{"formula": "KZnSb", "sg": "P6₃/mmc", "xc": "r2SCAN meta-GGA", "density [g/cm³]": 4.02, "energy above competing phases [meV/atom]": -107, "cohesive energy [eV/atom]": 2.15}
{"formula": "Zn₃BeO₄", "sg": "I4̄2m", "xc": "r2SCAN meta-GGA", "shear modulus [GPa]": 61, "Young's modulus [GPa]": 164}
{"formula": "Sr₈Hg₇ZnS₁₆", "sg": "P1̄", "xc": "HSEsol", "formation energy [eV/atom]": -1.28}
{"formula": "4H-barium manganese trioxide", "sg": "P6₃/mmc", "xc": "r2SCAN meta-GGA", "formation energy [eV/atom]": -2.61}
{"formula": "D022 tantalum trialuminide (110)", "sg": "I4/mmm", "xc": "r2SCAN meta-GGA", "surface energy [J/m2]": 2.02}
{"formula": "NbNi₂Ir (041)", "sg": "Cmcm", "case": "spin polarization neglected", "xc": "r2SCAN meta-GGA", "surface energy [J/m2]": 2.67}
{"formula": "CaAg₂", "sg": "P6₃/mmc", "experimental value": "CaAg2 (Imma): formation enthalpy = -72 kJ/mol (by solution calorimetry)", "xc": "r2SCAN meta-GGA", "formation energy [eV/atom]": -0.26}
{"formula": "Sr6CdSn(BO3)6", "sg": "R-3", "xc": "r2SCAN meta-GGA", "density [g/cm³]": 4.62, "energy above competing phases [meV/atom]": -3, "cohesive energy [eV/atom]": 6.06}
{"formula": "ditin trioxide", "sg": "P2₁/c", "xc": "r2SCAN meta-GGA", "calculated band gap [eV]": 2.11}
{"formula": "Bi₂WO₄(TeO₃)₂", "sg": "C2/c", "xc": "HSE06+D3", "calculated least direct gap [eV]": 4.08, "calculated band gap with spin-orbit coupling [eV]": 3.66, "density [g/cm³]": 8.02, "energy above competing phases [meV/atom]": -13}
{"formula": "Nb₂Si (111)", "sg": "I4/mcm", "xc": "r2SCAN meta-GGA", "work function [eV]": 4.02}
{"formula": "NiAsSe₃", "sg": "C2/m", "xc": "r2SCAN+rVV10", "density [g/cm³]": 5.51, "energy above competing phases [meV/atom]": 96, "cohesive energy [eV/atom]": 3.38}
{"formula": "Mg40CdZn7N32", "sg": "Imm2", "xc": "r2SCANh", "formation energy [eV/atom]": -0.68}
{"formula": "YCo₂GeC", "sg": "Cmcm", "xc": "r2SCAN meta-GGA", "formation energy [eV/atom]": -0.45}
{"formula": "Cu8SiS6", "sg": "Pmn21", "xc": "DD-r2SCANH with spin-orbit coupling", "excess of the least direct gap over the band gap by DD-r2SCANH [eV]": 0.00}
{"formula": "LiSbSe₂", "sg": "Pnma", "xc": "r2SCAN+rVV10", "net magnetic moment [μB/atom]": 0.00}
{"formula": "Cs₃ScV₂O₈", "sg": "P3̄m1", "xc": "r2SCAN+rVV10", "net magnetic moment [μB/atom]": 0.00}
{"formula": "Cu₂CdSnTeSe₃", "sg": "Cm", "xc": "r2SCAN+rVV10", "volume [Å³/atom]": 25.5}
{"formula": "gallium leucite (KGaSi₂O₆)", "xc": "r2SCAN+rVV10", "formation energy [eV/atom]": -2.74}
{"formula": "TiV₃", "sg": "Immm", "xc": "r2SCAN meta-GGA", "density [g/cm³]": 5.61, "energy above competing phases [meV/atom]": 18, "cohesive energy [eV/atom]": 4.67, "states at Fermi level [per eV per atom]": 0.99}
{"formula": "PtZnSb (311)", "sg": "F4̄3m", "xc": "r2SCAN meta-GGA", "surface energy [J/m2]": 0.98}
{"formula": "Cu₇As", "sg": "P6̄m2", "xc": "r2SCAN+rVV10", "calculated band gap [eV]": 0.00}
{"formula": "Sr₃Co₂O₆ (101̄4)", "sg": "R3̄c", "xc": "r2SCAN meta-GGA", "surface energy [J/m2]": 1.11}
{"formula": "Zr₄Pd₂N (111)", "sg": "Fd3̄m", "xc": "r2SCAN meta-GGA", "remark": "on the Zr3N side of (111), with the saddle 0.97 eV below the gas", "barrier to splitting gaseous H2O in r2SCAN [eV]": 0.00}
{"formula": "HoAuSeS", "sg": "P3m1", "xc": "r2SCAN+rVV10", "volume [Å³/atom]": 23.8}
{"formula": "Mo₄Cr₅", "sg": "I4/mmm", "xc": "r2SCAN meta-GGA", "net magnetic moment [μB/atom]": 0.00}
{"formula": "hafnium pentatelluride", "sg": "Cmcm", "xc": "r2SCAN+rVV10", "bulk modulus [GPa]": 25}
{"formula": "Cd(SH)Br", "sg": "P6₃mc", "xc": "HSE06 hybrid DFT", "calculated band gap [eV]": 3.64}
{"formula": "bismuth disulfide", "sg": "C2/m", "experimental value": "optical gap = 1.1 eV (at an unstated temperature, by UV-Vis-NIR spectroscopy)", "xc": "DD-RSH-CAM with spin-orbit coupling", "calculated band gap [eV]": 1.28}
{"formula": "mercury(II) telluride", "sg": "P3₂21", "experimental value": "HgTe (F-43m): cohesive energy = 1.6 eV per atom (298 K); HgTe (zincblende, F-43m): density = 8.076 g/cm³ (300 K)", "xc": "r2SCAN meta-GGA", "density [g/cm³]": 8.32, "energy above competing phases [meV/atom]": 34, "cohesive energy [eV/atom]": 1.53}
{"formula": "RbPd4As2", "sg": "Cmmm", "xc": "r2SCAN meta-GGA", "shear modulus [GPa]": 21, "Young's modulus [GPa]": 55}
{"formula": "Ba₄Pd₃Cu", "sg": "Pmm2", "xc": "r2SCAN meta-GGA", "shear modulus [GPa]": 14, "Young's modulus [GPa]": 35}